{"compound": "In3GaN4", "space_group": "Pm", "system": "-0.8% uniaxial strain along [010]", "method": "LDA", "remark": "doubtful: the gap is so narrow that the bands may be crossed or inverted", "calculated band gap E_g [eV]": 0.12}
{"compound": "Al₂AsBi", "space_group": "No. 156", "method": "r2SCAN", "min. optical phonon freq. at Γ (imag. as negative) [cm⁻¹]": 31.32}
{"compound": "GaAs (gallium arsenide)", "system": "+1.5% (001) biaxial strain", "method": "r2SCAN", "calculated minimum direct band gap [eV]": 0.692, "measured": "unstrained GaAs (zincblende, F-43m): band gap 1.42 eV (300 K, spectroscopic ellipsometry)"}
{"compound": "Hf3SnO8", "space_group": "P-43m", "method": "PBE0", "calculated minimum direct band gap [eV]": 6.237}
{"compound": "Hf₂NiO₅", "space_group": "No. 63", "method": "r2SCAN", "largest atomic spin magnetic moment [μB]": 1.700}
{"compound": "ordered AlP₀.₅Sb₀.₅", "space_group": "No. 160", "system": "-0.5% (0001) biaxial strain", "method": "HSE06", "calculated minimum direct band gap [eV]": 1.104}
{"compound": "TiSnC₂", "space_group": "No. 166", "system": "under 3 GPa pressure", "method": "PBE", "D(E) averaged from about 0.2 eV below to about 0.2 eV above E_F [states/eV per atom]": 0.223, "average electron speed at the Fermi level [10⁵ m/s]": 5.205}
{"compound": "ordered In₀.₅Ga₀.₅Se", "system": "2D form, under an in-plane biaxial strain of +2.4%", "method": "PBEsol", "min. optical phonon freq. at Γ (imag. as negative) [cm⁻¹]": 45.84}
{"compound": "ordered Hf₀.₅Zr₀.₅O₂", "space_group": "No. 7", "system": "under 1.5 GPa pressure", "method": "PBE", "longest Hf bond length in the first coordination shell [Å]": 2.262, "dilatation ΔV/V [%]": -0.792}
{"compound": "ordered Si₀.₂₅Ge₀.₇₅", "space_group": "No. 115", "system": "+1.2% (001) biaxial strain", "method": "PBEsol", "average volume per atom [Å^3/atom]": 22.5}
{"compound": "CeLaB₈C₄", "space_group": "No. 139", "method": "PET-OMat-S (machine-learned potential)", "enthalpy of formation [eV/atom]": -0.01}
{"compound": "ordered Mg₀.₅Cd₀.₅CuO₂", "space_group": "No. 6", "method": "r2SCAN", "D(E) averaged from about 0.2 eV below to about 0.2 eV above E_F [states/eV per atom]": 0.334, "spin polarisation near the Fermi level [%]": -99.80, "largest atomic spin magnetic moment [μB]": 0.672}
{"compound": "MgGe₂TiTe₅", "space_group": "No. 156", "system": "[1-100], [0001] shear strain component = +1.5%", "method": "LAK", "net magnetic moment μ [μ_B/atom]": 0.03}
{"compound": "ordered Ba₀.₅Sr₀.₅ZrTe₃", "space_group": "No. 187", "method": "optB88-vdW", "average volume per atom [Å^3/atom]": 34.8}
{"compound": "ZnGe₂O₃", "space_group": "No. 129", "method": "rev-vdW-DF2", "density [g/cm^3]": 4.829, "nearest-neighbor distance averaged over all atoms [Å]": 2.065, "a [Å]": 3.761, "c [Å]": 12.57, "average of the 4 shortest interatomic distances from the Ge site [Å]": 2.114}
{"compound": "ordered Ca₀.₅Sr₀.₅SnO₃", "space_group": "No. 123", "system": "under 4 GPa pressure", "method": "rigid-ion Morse (force field)", "min. optical phonon freq. at Γ (imag. as negative) [cm⁻¹]": -169.0}